| crystal | symmetry | case | method | remark | bulk modulus B [GPa] | experiment |
|---|---|---|---|---|---|---|
| GeSi$_{4}$C | P3m1 | - | GFN1-xTB (tight binding) | - | 86 | - |
| Au | Fm-3m | - | GGA-PBEsol | doubtful | 176 | bulk modulus 167 GPa (fcc, commercial purity) |
| Ti$_{3}$Mo$_{3}$Al$_{4}$ | Amm2 | - | PET-MAD-S 1.6 (machine-learned potential) | - | 150 | - |
| TiCo | Pm-3m | on the lattice of TiOs | PET-OMat-S (machine-learned potential) | - | 124 | unstrained TiCo (Pm-3m): bulk modulus 154 GPa |
| HgZnTe$_{2}$ | P6$_{3}$mc | - | GGA-PBEsol | - | 45 | - |
| RuCoRh | I4mm | - | PET-OMat-S (machine-learned potential) | - | 216 | - |
| wurtzite GaP | - | - | GGA-PBE | - | 79 | GaP (F-43m): bulk modulus 88.7 GPa |
| BaSr2Ge3O9 | P4/mmm | - | rigid-ion Morse (force field) | - | 196 | - |
| Sn$_{2}$Si$_{2}$CGe$_{3}$ | Amm2 | - | PET-OMat-S (machine-learned potential) | - | 63 | - |
| rock-salt GeS | Fm-3m | - | PET-MAD-S 1.6 (machine-learned potential) | - | 56 | GeS (alpha-SnS type, Pnma): bulk modulus 40.7 GPa |
| GaAlBi$_{2}$ | P3m1 | - | PET-OMat-S (machine-learned potential) | - | 36 | - |
| Zr$_{2}$Cr$_{2}$WRe | C2/m | - | SevenNet-l3i5 (machine-learned potential) | - | 193 | - |
| LaNbO$_{4}$ | P2/c | - | GGA-PBEsol | - | 146 | LaNbO4 (C2/c): bulk modulus 111 GPa (high-pressure study to 3.3 GPa) |
| Zr4Al2CN | P-3m1 | - | PET-MAD-S 1.6 (machine-learned potential) | - | 124 | - |
| ThAs2 | P4/nmm | - | GGA-PBEsol | - | 101 | - |
| CeBrCl$_{2}$ | Pm | - | PET-OMat-S (machine-learned potential) | - | 28 | - |
| Al$_{3}$AsP$_{2}$ | P3m1 | - | GGA-PBEsol | - | 82 | - |
| W$_{4}$AlC$_{3}$ | P6$_{3}$/mmc | - | MACE-MPA-0 (machine-learned potential) | - | 273 | - |
| zinc-blende SnGe | - | - | PET-MAD-S 1.6 (machine-learned potential) | - | 49 | - |
| rhombohedral graphite (C) | - | initialized in form 1 of R-3m | GFN1-xTB (tight binding) | - | 180 | C (diamond, Fd-3m): bulk modulus 442 GPa (isothermal) |
| Fe$_{5}$Co$_{2}$Ni$_{3}$ | P2/m | - | PET-OMat-S (machine-learned potential) | - | 156 | - |
| wurtzite MgO | P63mc | - | PET-OMAD-S (machine-learned potential) | - | 115 | MgO (Fm-3m): bulk modulus 162.2 GPa (298 K, isothermal) |
| Cd7HgSe8 | Cm | - | SevenNet-0 (machine-learned potential) | - | 44 | - |
| NbMo$_{3}$ | P-1 | - | SevenNet-0 (machine-learned potential) | - | 236 | - |